Calculated properties

InBN2 [Cm], +3% uniaxial strain along [010] by DFT (LDA) → V/N 11.3 Å³ per atom
Mo2FeB2 [P4/mbm] by SevenNet-0 (machine-learned potential) → V/N 10.5 Å³ per atom; vs experiment: volume = 10.60 Å³/atom (diffraction)